Computed values

SrSb (strontium antimonide) [P63/mmc] by r2SCAN → heat of formation -1.17 eV atom⁻¹
BN [Imm2] by HSE06 → computed minimum direct band gap 2.87 eV; vs experiment: BN (hexagonal (layered), P63/mmc): smallest direct gap 6.42 eV (film, 300 K, photocurrent excitation spectroscopy)
alpha-TeI [P-1] by HSE06 → computed minimum direct band gap 1.44 eV; vs experiment: optical gap 1.0 eV (α, powder, diffuse reflectance)
SrBC2Br [P21] by r2SCAN → heat of formation -0.95 eV atom⁻¹
Na4Cr5O10 (sodium chromium oxide) [C2/m] by r2SCAN → largest atomic magnetic moment 2.32 μB, magnetization 0.00 T, abs(P(EF)) 0.0 %, energy gain of the FM state over the most stable alternative spin configuration -13 meV per magnetic atom
SrHgOS [P63mc] by HSE06 → total magnetic moment per atom 0.00 Bohr magnetons per atom
YH2Cl [R-3m] by r2SCAN+D4 → crystallographic density Dx 3.63 g/cm3, energy relative to competing phases -19 meV/atom
CdFe2Se4 [P222] by r2SCAN+rVV10 → largest atomic magnetic moment 3.30 μB, magnetization 0.00 T